Simulation summary

## InNb2S4Sn in P-3m1, no. 164
r2SCAN+rVV10 results
volume: 20.4 Å^3/atom

## Hf6N10ScTi in P-1, no. 2
r2SCAN meta-GGA results
volume: 12.5 Å^3/atom

## Ca6GeO8 in Fm-3m, no. 225
r2SCAN meta-GGA results
total magnetic moment per atom: 0.00 μB/atom

## CdIn4Li4S6Se4Zn in P21/m, no. 11
r2SCAN+rVV10 results
compression modulus: 39 GPa

## Cs2NdDySe2S2 in Pm
r2SCAN+rVV10 results
density ρ: 5.27 g/cm³
signed distance to the hull of all other phases (positive above): 19 meV per atom

## MgCd2BeS4 in Pmn21
HSE06 hybrid DFT results
enthalpy of formation: -1.05 eV per atom

## Ga3InN4 in Pmn21, no. 31
r2SCAN meta-GGA results
total magnetic moment per atom: 0.00 μB/atom

## Cu7O32PbW8 in P1, no. 1
r2SCAN+U results
density ρ: 7.83 g/cm³
signed distance to the hull of all other phases (positive above): 29 meV per atom

## Ba3Ge4Se in P63mc, no. 186
r2SCAN meta-GGA results
volume: 33.0 Å^3/atom

## GaInN2OZn in Cc, no. 9
r2SCAN meta-GGA results
shear modulus of elasticity: 65 GPa
Young modulus: 170 GPa

## F7SnY(001) surface in P21, no. 4, against: Si
r2SCAN+rVV10 results
ionization energy (IE) calculated with a semilocal XC functional: 10.97 eV
semi-local DFT electron affinity (EA): 4.96 eV

## Si4TaW(11-21) surface in P6422, no. 181
r2SCAN meta-GGA results
surface energy σ: 2.12 J/m2

## KRh2Sb2 in I4/mmm, no. 139, elements: metals
r2SCAN+rVV10 results
remark: another defect is cheaper
formation energy of the most stable exchange antisite pair: 3.23 eV

## B1 BaTe
r2SCAN+rVV10 results
density ρ: 5.08 g/cm³
cohesive energy (E_coh): 4.46 eV per atom
experiment: density = 5.13 g/cm³ (298 K), cohesive energy = 707 kJ/mol, or 3.66 eV per atom (heats of formation)

## BC16Ga15V48 in Pmm2, no. 25, compare: mixture
DFT-LDA results
V_LDA: 11.36 Å^3/atom
E_f (LDA): -0.481 eV per atom

## Ag3Ge5P6 in I-43m, no. 217
r2SCAN meta-GGA results
volume: 19.9 Å^3/atom
experiment: volume = 19.64 Å³/atom (diffraction)

## BeNiTa in P4/nmm, no. 129
r2SCAN meta-GGA results
volume: 12.2 Å^3/atom

## Ti3TaNi12 in Im-3m
r2SCAN, from the Fermi surface results
mean plasma frequency: 3.00 eV

## La2OsSe in R-3m, no. 166
r2SCAN meta-GGA results
density ρ: 8.14 g/cm³
signed distance to the hull of all other phases (positive above): 235 meV per atom
cohesive energy (E_coh): 5.61 eV per atom
total density of states (TDOS) at EF: 0.09 per eV per atom

## C2LaTa(001) surface in Pnma, no. 62
r2SCAN meta-GGA results
vacuum work function: 3.97 eV

## CSi in P42/mnm, no. 136
r2SCAN meta-GGA results
compression modulus: 213 GPa
experiment: CSi (β, F-43m): bulk modulus = 220 GPa

## Al2CuLiS4 in P21, no. 4
r2SCAN, without spin-orbit coupling, over all directions results
CBM effective mass: 0.36 m₀

## TaZn2Al in P4/mmm, (111) surface
r2SCAN meta-GGA results
vacuum work function: 4.71 eV

## scheelite-type HfO4Si in I41/a, no. 88
HSEsol results
calculated band gap: 6.73 eV
experiment: HfO4Si (amorphous): band gap = 6.0 eV

## BPTi2(10-13) surface in P63/mmc, no. 194
r2SCAN meta-GGA results
surface energy σ: 2.04 J/m2

## NaCl-type SnTe, NM calculation
r2SCAN+rVV10 results
density ρ: 6.45 g/cm³
cohesive energy (E_coh): 3.27 eV per atom
total density of states (TDOS) at EF: 0.002 per eV per atom
experiment: SnTe (Fm-3m): density = 6.45 g/cm³ (298 K), cohesive energy = 568 kJ/mol (heats of formation)

## AgInMn2Te4 in I-42m, no. 121
HSE06 hybrid DFT results
calculated lowest direct bandgap: 2.13 eV
calculated SOC-corrected band gap: 1.95 eV

## Bi2La4O9 in P1, no. 1
r2SCAN meta-GGA results
volume: 19.9 Å^3/atom

## Tl4Nb2S11 in C2, (001) surface
r2SCAN meta-GGA results
surface energy σ: 0.12 J/m2

## In4Nb3O6 in P-6m2, no. 187
r2SCAN+rVV10 results
compression modulus: 121 GPa

## Ca2Ag3SbO6 in C2/m, (010) surface
r2SCAN meta-GGA results
E_vac − E_VBM: 4.00 eV

## Pd4Sn in I4/m, (001) surface, sites: 1
RPA, on RPBE's structures results
adsorption energy ΔE_ads of H at the random-phase approximation (RPA) level: -0.37 eV
adsorption energy ΔE_ads of S at the random-phase approximation (RPA) level: -1.84 eV
RPA adsorption energy of H relative to that of S: 1.47 eV